Computed values

non-SCC DFTB (tight binding) predicts that diamond (carbon) ([001] axis strained uniaxially by +3%) has an energy relative to the unstrained structure of 16.64 meV atom⁻¹ and an applied uniaxial stress (σ > 0 for tension) of 31.08 GPa.

LDA gives B3 zinc oxide a Poisson's ratio (Hill) of 0.384, a longitudinal wave speed c_L in a polycrystal of 5.997 km/s, a speed of sound (shear waves, polycrystal) of 2.599 km/s and a Debye characteristic temperature from elastic data of 387.2 K. In experiments on ZnO (P63mc), the Poisson's ratio is 0.358 (single crystal) and the transverse speed of sound is 2.86 km/s (298 K). In experiments on ZnO (wurtzite, P63mc), the Debye temperature is 419.1 K (298 K, from elastic constants, Hill average of single-crystal elastic constants, ultrasonic pulse). In experiments on ZnO (zincite, P63mc), the longitudinal speed of sound is 6.4 km/s.

PBEsol predicts that Ti (P6/mmm) (-1.6% biaxial strain in the (11-20) plane) has a cell volume per atom of 16.1 A^3/atom. As measured, unstrained Ti (P63/mmc) has a volume of 17.64 Å³/atom (diffraction).

MACE-MPA-0 (machine-learned potential) gives Ag2CuO3 (C2/c) a bulk modulus B of 90 GPa.

PBEsol gives BaSrRuO4 (I4mm) (-1% biaxial strain in the (001) plane) an electronic density of states near the Fermi level (within about 0.2 eV) of 0.485 states/eV per atom, an energy relative to the unstrained structure of 3.031 meV atom⁻¹ and a mean in-plane stress σ_∥ (positive = tensile) of -3.500 GPa.

PBEsol gives TiN (Fm-3m) (on the lattice of ZrN) an electronic density of states near the Fermi level (within about 0.2 eV) of 0.574 states/eV per atom, an average Fermi velocity of 5.574 10⁵ m/s, a Hill shear modulus of 86.87 GPa, a Hill-averaged Young's modulus of 196.2 GPa, an elastic stiffness c11 of 152.6 GPa and an elastic stiffness c12 of 56.01 GPa. Experimentally, unstrained TiN (cubic, Fm-3m) has a shear modulus of 192 GPa and a Young's modulus of 370 GPa.

revTPSS predicts that TaTiC2 (P-6m2, #187) has an electronic density of states near the Fermi level (within about 0.4 eV) of 0.452 states/eV per atom.

r2SCAN gives SnSi2 (I41/amd, #141) (remark: doubtful) an electronic density of states near the Fermi level (within about 0.2 eV) of 0.301 states/eV per atom.

LDA predicts that ordered Hf0.5Ti0.5O2 (I-4m2, #119) (biaxial ε_∥ = +1%, (110) plane) has a CBM effective mass of 0.74 m0.

r²SCAN+rVV10 gives HfWN2 (P-3m1) (+1% biaxial strain in the (10-10) plane) an electronic density of states near the Fermi level (within about 0.2 eV) of 0.189 states/eV per atom and an average Fermi velocity of 4.288 10⁵ m/s.

PBEsol predicts that Cs2Ni3P2I2 (Fmm2) (at 2 GPa) has a calculated bandgap of 1.12 eV.

MACE-MPA-0 (machine-learned potential) predicts that Mo2N (R-3m) (remark: doubtful: it includes the strain energy of another functional's geometry) has a heat of formation of -0.21 eV atom⁻¹. Experimentally, Mo2N (phase not stated) has a formation enthalpy of -19.5 kcal/mol, or -0.2819 eV/atom (298 K).